First-principles data

We ran DFT-PBEsol on SnSrN2O8 (C2/m, monoclinic) (remark: doubtful) and found that its hole effective mass (harmonic mean over directions) is 2.292 m₀.

We ran DFT-r2SCAN on an ultrathin sheet of Sn3S4Se2 and found that its hole effective mass (harmonic mean over directions) is 0.413 m₀.

When B4P3As (I-42m) is calculated with GLLB-SC, the hole effective mass (harmonic mean over directions) is 0.263 m₀.

We ran r2SCAN+D3(BJ) on C6H5FN2 (P-1) (remark: doubtful) and found that its hole effective mass (harmonic mean over directions) is 4.382 m₀.

When C6H14N4O6 (P2_1/c, monoclinic) (+1.5% (100) biaxial strain) is calculated with r2SCAN+D3(BJ) (remark: doubtful), the hole effective mass (harmonic mean over directions) is 5.624 m₀.

We ran SCAN on Cd2Mg3S2Te3 (Cm, monoclinic) and found that its hole effective mass (harmonic mean over directions) is 0.540 m₀.

We ran GFN1-xTB (tight binding) on GeSi7 (Cm, monoclinic) (-0.8% (010) biaxial strain) and found that its hole effective mass (harmonic mean over directions) is 0.293 m₀, its strain energy is 1.509 meV atom⁻¹ and its average in-plane stress (tensile positive) is -1.359 GPa.

We ran HLE17 on CuKSe (P4/nmm, tetragonal) (remark: doubtful) and found that its hole effective mass (harmonic mean over directions) is 0.803 m₀.

When Al2AgCuS2Te2 (C2, monoclinic) (ordered P1 structure with 50% unlike-atom pairs) is calculated with DFT-PBEsol (remark: doubtful), the hole effective mass (harmonic mean over directions) is 0.481 m₀.

When Al2GeS (I-42d, tetragonal) (external pressure of 2 GPa) is calculated with mBJ, the hole effective mass (harmonic mean over directions) is 0.630 m₀ and the optical transition energy (median) is 4.485 eV.

We ran DFT-r2SCAN on Hg2Cd5S7 (R3m, rhombohedral) and found that its hole effective mass (harmonic mean over directions) is 0.283 m₀.

When CuBiSeTe (R-3m) is calculated with rSCAN, the hole effective mass (harmonic mean over directions) is 0.378 m₀.

We ran LAK on SnCdNaKS4 (I-4, tetragonal) (+0.75% [100]/[001] shear strain) and found that its hole effective mass (harmonic mean over directions) is 0.999 m₀.

Measurements on unstrained MnSO4 (Cmcm) find an ordered moment of 4.8 μB (for Mn, 4.2 K, neutron powder diffraction). When MnSO4 (Cmcm) (+4.5% shear strain between [010] and [100]) is calculated with DFT-PBEsol, the hole effective mass (harmonic mean over directions) is 1.251 m₀, the largest local magnetic moment (spin contribution) is 4.520 μB, the strain energy is 2.270 meV atom⁻¹ and the shearing stress is 1.348 GPa.

We ran DFT-r2SCAN on SnZnRb2Te4 (I-42m, tetragonal) ([001] axis strained uniaxially by -0.5%) and found that its hole effective mass (harmonic mean over directions) is 0.704 m₀, its strain energy is 0.152 meV atom⁻¹ and its longitudinal stress in uniaxial tension (+) or compression (−) is -0.248 GPa.

When B6NP5 (Pmm2) (+3% biaxial strain in the (001) plane) is calculated with GFN1-xTB (tight binding), the hole effective mass (harmonic mean over directions) is 0.308 m₀, the strain energy is 21.69 meV atom⁻¹ and the average in-plane stress (tensile positive) is 10.20 GPa.